First-principles data

When Ca2CuZn2Sb3 (space group P63/mmc, #194) is calculated with HSE06, the theoretical minimum direct band gap is 0.24 eV, the mass density is 5.32 g/cm3 and the energy relative to the most stable decomposition products is -2 meV atom⁻¹.
When Co6P (space group P4/mmm) is calculated with r²SCAN, the mass density is 8.20 g/cm3, the cohesion energy is 4.57 eV atom⁻¹ and the density of states at the Fermi level is 0.934 per eV per atom.
When CsLu3As2Se2 (space group R-3m, #166) (gap: HSE06, wavelength: 800, thickness: 500) is calculated with r²SCAN+rVV10 with independent particles and HSE06's gap, where absorption reaches 1 per μm (remark: by direct transitions alone, 1.38 eV above the indirect gap), the threshold energy hν for an absorption coefficient of 1 per micron is 1.92 eV.
When KBaSeF (space group P4/nmm, #129) is calculated with HSE06, the theoretical minimum direct band gap is 3.31 eV and the mass density is 4.12 g/cm3.
When LiCu5Si2 (space group Amm2, #38) is calculated with r²SCAN, the theoretical band-gap energy is 0.0 eV.
We ran r²SCAN+U on Cr7O12 (space group P-1) and found that its mass density is 4.84 g/cm3, its energy relative to the most stable decomposition products is 27 meV atom⁻¹ and its density of states at the Fermi level is 0.13 per eV per atom.
We ran r²SCAN on KHg4F5 (space group I4/mmm, #139) and found that its V/N is 18 Å³ per atom.
We ran r²SCAN on CdGaAlTe4 (space group I-4) and found that its mass density is 5.17 g/cm3, its energy relative to the most stable decomposition products is 2 meV atom⁻¹ and its cohesion energy is 2.90 eV atom⁻¹.
We ran r²SCAN on MoCo2ZnAl4 (space group I4/mmm, #139) and found that its shear modulus of elasticity is 118.7 GPa and its tensile modulus is 288 GPa.
We ran r²SCAN on CsRbNaAs7 (space group P1) and found that its heat of formation is -0.4 eV atom⁻¹.
We ran r²SCAN on Au2PbP2 (space group Cmcm, #63) and found that its mass density is 10.41 g/cm3, its energy relative to the most stable decomposition products is -37 meV atom⁻¹, its cohesion energy is 3.47 eV atom⁻¹ and its density of states at the Fermi level is 0.34 per eV per atom.
When TlAgP2S6 (space group C2, #5) is calculated with r²SCAN+rVV10, the mass density is 4.24 g/cm3 and the cohesion energy is 3.39 eV atom⁻¹.
When La11Co5Zn3 (space group Cm, #8) is calculated with r²SCAN, the V/N is 26 Å³ per atom.
We ran r²SCAN+rVV10 on Mn2PSe (space group C2, #5) and found that its total magnetic moment per atom is 0.0 μB per atom.
We ran r²SCAN on Ca2BN2F (space group P4/nmm, #129) and found that its theoretical minimum direct band gap is 2.60 eV.
We ran r²SCAN on BeB2O4 (space group Cc, #9) and found that its mass density is 3.17 g/cm3 and its cohesion energy is 6.61 eV atom⁻¹.
When CaMnAs (space group P4/nmm, #129) is calculated with r²SCAN, the V/N is 21 Å³ per atom.
When VSi2O6 (space group P-1) is calculated with r²SCAN+rVV10 (remark: the magnetic order is undecided), the largest site-resolved magnetic moment is 0.76 μ_B, the magnetisation μ0M is 0.11 T and the energy of the lowest non-ferromagnetic order relative to the ferromagnetic state is 0.0 meV per magnetic atom.
We ran r²SCAN on wurtzite InP (space group P63mc) and found that its r2SCAN-calculated ε_inf is 9.36. In the lab, InP (F-43m) shows an electronic permittivity of 9.61.
We ran r²SCAN on BaAl2Si2 (space group I4/mmm, #139) and found that its shear modulus of elasticity is 25 GPa and its tensile modulus is 63 GPa.
We ran r²SCAN+D4 on LiB3O5 (space group P1, #1) and found that its total magnetic moment per atom is 0.0 μB per atom.
We ran r²SCAN+rVV10 with independent particles and HSE06's gap on ScHCl2 (space group P63/mmc, #194) (gap: HSE06, wavelength: 589, thickness: 500) and found that its ion-clamped dielectric constant within the independent-particle approximation (IPA) is 4.43.
We ran HSE06 on Tl2SBr6 (space group Fm-3m, #225) and found that its theoretical band-gap energy is 1.9 eV.
We ran HSE06 on KAc5Bi4S2 (space group P-3m1) and found that its theoretical minimum direct band gap is 0.82 eV.
When NaBiGa2O6 (space group R3) is calculated with r²SCAN, the V/N is 11 Å³ per atom.
We ran HSE06 on PbSO4 (space group I41/a, #88) and found that its theoretical minimum direct band gap is 5.59 eV.
When HPC-Bi2O3 is calculated with r²SCAN, the V/N is 15 Å³ per atom. Experiment gives Bi2O3 (P-421c) a volume of 16.91 Å³/atom (diffraction).
We ran r²SCAN on Ni2TaAl (space group Fm-3m) and found that its shear modulus of elasticity is 67 GPa and its tensile modulus is 181 GPa.
We ran r²SCAN+U on Mg2NiRhO6 (space group R3, #146) and found that its V/N is 10 Å³ per atom.
We ran r²SCAN on Rb2Pt3Te4 (space group R-3m, #166) and found that its total magnetic moment per atom is 0.0 μB per atom.
We ran r²SCAN on FeBe3 (space group Pm-3m) and found that its mass density is 4.03 g/cm3, its cohesion energy is 4.18 eV atom⁻¹ and its density of states at the Fermi level is 0.191 per eV per atom.
We ran HSE06 on TmMoO4Cl (space group C2/m) (remark: 4f levels left out) and found that its theoretical minimum direct band gap is 4.15 eV.